Simulation summary

LAK, Reuss's bound, as under hydrostatic pressure gives BaZnF4 (Cmc2_1) a B_0 of 61 GPa. PBE+D3 predicts that cubic KNbO3 has a B_0 of 183 GPa. In the lab, KNbO3 (orthorhombic, Amm2) shows a bulk modulus of 143 GPa (300 K, isothermal, Murnaghan fit up to 12 GPa, X-ray diffraction under pressure). HSE06+D3 predicts that LiGaO2 (Pna2_1) has a B_0 of 102 GPa. r2SCAN meta-GGA gives AlB2-type CrB2 (P6/mmm) a B_0 of 226 GPa. Measurements on it find a bulk modulus of 228 GPa. AM05 predicts that CsCl-type MgAg has a B_0 of 71 GPa. Experimentally, it has a bulk modulus of 66.2 GPa (single crystal, 250 K, adiabatic). PBE0, Reuss's bound, as under hydrostatic pressure predicts that Ca2CuO3 (Immm) has a B_0 of 118 GPa. DFT-LDA predicts that rock-salt TaC has a B_0 of 361 GPa. Measurements on TaC (Fm-3m) find a bulk modulus of 283 GPa (rock salt, single crystal, from measured single-crystal elastic constants). PBEsol, Reuss's bound, as under hydrostatic pressure gives triclinic CuWO4 a B_0 of 67 GPa. In the lab, it shows a bulk modulus of 139 GPa. PBE0 gives almandine garnet Fe3Al2Si3O12 a B_0 of 176 GPa. Experiment gives it a bulk modulus of 177.9 GPa (almandine). RPA gives tetragonal NaBH4 (P4_2/nmc) (structure relaxed at the r²SCAN level) a B_0 of 22 GPa. When NaBH4 (P42/nmc) is measured, the bulk modulus is 22.2 GPa (tetragonal). SCAN predicts that dolomite CaMg(CO3)2 (R-3) has a B_0 of 102 GPa. In the lab, it shows a bulk modulus of 94.8 GPa (trigonal, 298 K, adiabatic, Hill average from measured single-crystal stiffnesses, ultrasonic pulse). vdW-DF-cx predicts that MnWO4 (P2/c) has a B_0 of 132 GPa. In experiments on MnWO4 (P2/c), the bulk modulus is 131 GPa (single crystal, high-pressure single-crystal diffraction of Macavei and Schulz). vdW-DF-cx, Reuss's bound, as under hydrostatic pressure gives tetragonal GeO2 a B_0 of 222 GPa. Experimentally, GeO2 (P42/mnm) has a bulk modulus of 265 GPa (rutile, single crystal, isothermal, K' assumed 4, diamond anvil cell XRD). revPBE+D3, Reuss's bound, as under hydrostatic pressure predicts that Ca(OH)2 (P-3m1) has a B_0 of 38 GPa. Experimentally, it has a bulk modulus of 39.6 GPa (trigonal portlandite (brucite group), single crystal, Brillouin spectroscopy). PBEsol, Reuss's bound at 300 K, on the crystal relaxed again in that predicts that zinc-blende GaSb (F-43m) has a B_0 of 50 GPa. Experiment gives it a bulk modulus of 56.1 GPa (4-coordinated). vdW-DF-cx gives Cu6Sn5 (C2/c) a B_0 of 92 GPa. Measurements on it find a bulk modulus of 84.4 GPa (ultrasonic pulse-echo). PBE0 gives monoclinic CuMnO2 a B_0 of 122 GPa. Experimentally, it has a bulk modulus of 116 GPa (monoclinic distorted delafossite, powder, synchrotron XRD in diamond anvil cell). DFT-LDA predicts that B1 HfN has a B_0 of 304 GPa. As measured, it has a bulk modulus of 260 GPa. BEEF-vdW gives CsCl-type CsBr (Pm-3m) a B_0 of 11 GPa. When it is measured, the bulk modulus is 15.9 GPa (single crystal, 260 K, from single-crystal elastic constants). optB88-vdW gives cubic perovskite KMnF3 a B_0 of 68 GPa. Experiment gives KMnF3 (Pm-3m) a bulk modulus of 64.89 GPa (perovskite, single crystal, 298 K, adiabatic, ultrasonic pulse). r²SCAN+D4, Reuss's bound, as under hydrostatic pressure predicts that Cs2W3O9(TeO3) (P6_3) has a B_0 of 49 GPa. revTPSS, Reuss's bound, as under hydrostatic pressure gives bismuthinite (Bi2S3) (Pnma) a B_0 of 31 GPa. When Bi2S3 (Pnma) is measured, the bulk modulus is 36.6 GPa (pressure-volume equation of state). optB88-vdW predicts that rock-salt YbSe (Fm-3m) has a B_0 of 56 GPa. In experiments on YbSe (Fm-3m), the bulk modulus is 61 GPa. PBEsol, Reuss's bound at 300 K, on the crystal relaxed again in that predicts that cubic Nb3Sn has a B_0 of 171 GPa. In the lab, it shows a bulk modulus of 160 GPa (300 K). RPBE gives B20 CoSi (P2_13) a B_0 of 208 GPa. Experimentally, it has a bulk modulus of 207 GPa. HSE06 hybrid DFT predicts that YAG (Y3Al5O12) has a B_0 of 186 GPa. In the lab, Y3Al5O12 (Ia-3d) shows a bulk modulus of 185 GPa (garnet, single crystal). HSE06 hybrid DFT gives NaCl-type CsF a B_0 of 22 GPa. When it is measured, the bulk modulus is 25 GPa. optB86b-vdW gives hexagonal MgB2 a B_0 of 149 GPa. In experiments on it, the bulk modulus is 151 GPa (X-ray powder diffraction in diamond anvil cell). revPBE, Reuss's bound, as under hydrostatic pressure predicts that rhombohedral Sb has a B_0 of 24 GPa. When it is measured, the bulk modulus is 39.7 GPa (298 K, high-pressure X-ray diffraction). PBE+D3 gives karrooite (MgTi2O5) (Cmcm) a B_0 of 168 GPa. In the lab, MgTi2O5 (Cmcm) shows a bulk modulus of 158 GPa (karrooite, pseudobrookite type, disordered cations, isothermal, K' fixed at 4, high-pressure X-ray diffraction). optB86b-vdW gives FeAl (Pm-3m) a B_0 of 184 GPa. Measurements on it find a bulk modulus of 152 GPa (B2). r2SCAN meta-GGA gives strontiofluorite (SrF2) a B_0 of 74 GPa. Measurements on it find a bulk modulus of 69.87 GPa (fluorite, single crystal, from stiffness constants).